Simulation summary

rSCAN gives SrZnAg (P-6m2) (on the lattice of SrAuAg) a density of states N(E) averaged over approximately EF ± 0.2 eV of 0.609 states/eV per atom.
SevenNet-l3i5 (machine-learned potential) gives tetragonal Ni2ZrZn (P4/mmm) (lattice parameters set to MgZrNi2 values) a minimum optical phonon frequency ω_min at the Γ point (imaginary modes negative) of 85.08 cm-1.
HSE06+D3(BJ) gives trigonal HfSSe (P3m1) (at 1.5 gigapascals) a calculated minimum direct energy gap of 1.750 eV.
SevenNet-l3i5 (machine-learned potential) gives orthorhombic Ni2W3Ta (Fmm2) (remark: without LO-TO splitting) a highest phonon wavenumber at q = 0 (without LO–TO splitting) of 332 cm-1.
GW (G0W0@r2SCAN) predicts that tetragonal ordered In0.25Ga0.5Al0.25Sb (P-42m) ((001) plane strained biaxially by +1%) has a calculated minimum direct energy gap of 0.693 eV.
PET-OMat-S (machine-learned potential) predicts that tetragonal SnNiAg (P4_2/mmc) has a c44 of 36.32 GPa, a Hill-averaged Poisson ratio of 0.336, a polycrystalline P-wave velocity of 4.104 km/s, a S-wave velocity of the polycrystalline material of 2.042 km/s and a Debye temperature (elastic) of 257.2 K.
rSCAN predicts that HfRuPdGa (I-4m2) has a density of states N(E) averaged over approximately EF ± 0.2 eV of 0.256 states/eV per atom and an average electron speed at the Fermi level of 7.192 10⁵ m/s.
DFT (r2SCAN) predicts that Ga3Al2As3P2 (Cm) (+0.75% shear strain between [001] and [010]) has a strain-induced change in total energy of 0.242 meV atom⁻¹ and a shear stress component of 0.474 GPa.
DFT-PBEsol gives MgTiN2 (Pmmn) a minimum optical phonon frequency ω_min at the Γ point (imaginary modes negative) of -178.5 cm-1.
DFT-PBEsol gives trigonal Pd2MgCaSi2 (P-3m1) a minimum optical phonon frequency ω_min at the Γ point (imaginary modes negative) of 86.36 cm-1, a phonon-induced electrical resistivity parallel to the basal plane at 300 K of 12.82 μΩ-cm, an e-ph resistivity at 300 K (I ∥ c) of 75.88 μΩ-cm, an electron-phonon coupling constant λ of 0.565 and a mean free path of electrons at 300 K of 7.234 nm.
PET-OMat-S (machine-learned potential) predicts that rhombohedral MnPdO2 (R-3m) has an average volume per atom of 12.3 A^3/atom.
vdW-DF gives orthorhombic PdIrSi2 (Pmn2_1) (remark: doubtful: it includes the strain energy of another functional's geometry) a formation energy per atom of -0.42 eV per atom.
Experiment gives unstrained SiS2 (I-42d) a volume of 21.34 Å³/atom (diffraction). PET-OMAD-S (machine-learned potential) gives orthorhombic silicon disulfide (Pna2_1) ((001) plane strained biaxially by +1.5%) an average volume per atom of 22.2 A^3/atom.
RPA@r2SCAN gives L12 TiPt3 (Pm-3m) a formation energy per atom of -0.88 eV per atom.
hybrid DFT (HSE06) gives FeCuS (P4/nmm) an average volume per atom of 13.1 A^3/atom.
DFT (r2SCAN) predicts that tetragonal PbMgCs2Se4 (I-42m) (remark: without LO-TO splitting) has a highest phonon wavenumber at q = 0 (without LO–TO splitting) of 270 cm-1.
DFT-PBEsol predicts that BaZrAs2O8 (P-3m1) has a harmonic average of the effective mass of holes over crystal directions of 1.962 mₑ, an isotropic shear modulus μ (Hill approximation) of 34.24 GPa, an E_Hill of 86.80 GPa, a c11 of 139.6 GPa and a c12 of 70.57 GPa.
When BP (F-43m) is measured, the band gap is 2.1 eV (indirect). HISS predicts that wurtzite BP (P63mc) has a calculated energy gap of 1.97 eV.
DFT (LDA) gives rhombohedral AuK3SeS (R3c) an average volume per atom of 30.6 A^3/atom.
PET-MAD-S 1.6+D3(BJ) (machine-learned potential) predicts that orthorhombic ordered K0.75Rb0.25I (Cmmm) has an average volume per atom of 44.4 A^3/atom.
PET-MAD-S 1.6 (machine-learned potential) predicts that tetragonal AlPtCa (P4/nmm) has a formation energy per atom of -1.03 eV per atom.
DFT (r2SCAN) gives tetragonal AlNi6Zr (P4/mmm) ((110) plane strained biaxially by -3%) a strain perpendicular to the (110) plane of 2.969 %.
DFT (LDA) gives SrSnN2 (I-42d) (remark: doubtful: it includes the strain energy of another functional's geometry) a formation energy per atom of -0.64 eV per atom.
PET-OMat-S (machine-learned potential) gives triclinic GaAlCdSe3Te (P1) a Debye temperature (elastic) of 207.6 K.
TM predicts that tetragonal InBSb2 (P-4m2) (uniaxial [100] strain of +2%, laterally clamped) has a calculated energy gap of 0.00 eV.
DFT-PBEsol gives RuNi3Si8 (Pm-3m) (+0.8% biaxial strain in the (001) plane) a calculated energy gap of 0.00 eV.
DFT (r2SCAN) gives SrPbCu2P2 (P-3m1) (on the lattice of SrPbCu2As2) a density of states N(E) averaged over approximately EF ± 0.2 eV of 0.161 states/eV per atom.
LDA (VWN) predicts that tetragonal Mo5Ta3 (P4/mmm) has a density of states N(E) averaged over approximately EF ± 0.2 eV of 0.480 states/eV per atom.
DFT-PBEsol gives RuAg4 (R-3m) a S-wave velocity of the polycrystalline material of 2.121 km/s and a Debye temperature (elastic) of 282.6 K.
MEAM (force field) predicts that orthorhombic Fe2Mn (Cmcm) ((100) plane strained biaxially by +2.4%) has a minimum optical phonon frequency ω_min at the Γ point (imaginary modes negative) of 76.90 cm-1.
MS0 gives tetragonal TaMoVO6 (P4_2nm) (remark: not the ground state; doubtful: the run may have ended in a false, metastable or unconverged electronic or spin state) a net magnetic moment μ of 0.31 Bohr magnetons per atom.
Measurements on MoP2 (C2/m) find c = 7.472 Å (X-ray diffraction, on the paper's own axes). DFT (r2SCAN) gives monoclinic molybdenum diphosphide (C2/m) a crystallographic density Dx of 5.967 g cm⁻³, a mean nearest-neighbor separation of 2.390 Å, an a of 8.477 Å, a length of lattice vector b of 3.172 Å, a length of lattice vector c of 7.491 Å and an interaxial angle β in the conventional cell of 119.2 degrees.